Calculated properties

* rhombohedral Cl6K3Sc [R-3], uniaxial strain ε = +0.8% along [0001]: DFT (PBEsol) volume per atom 29.9 A^3/atom
* TiNbSi4C6 [Pmm2]: DFT (PBEsol) volume per atom 11.3 A^3/atom
* RbPSe3 [Immm]: PBEsol+D3(BJ) (remark: doubtful: it relaxed to a cell whose proportions differ from the given one's by over 8%) volume per atom 26.4 A^3/atom [measured: RbPSe3 (P3121): volume 29.22 Å³/atom (100 K, diffraction)]
* velikite (Cu2HgS4Sn), uniaxial strain ε = -2% along [110]: DFT (PBEsol) volume per atom 20.7 A^3/atom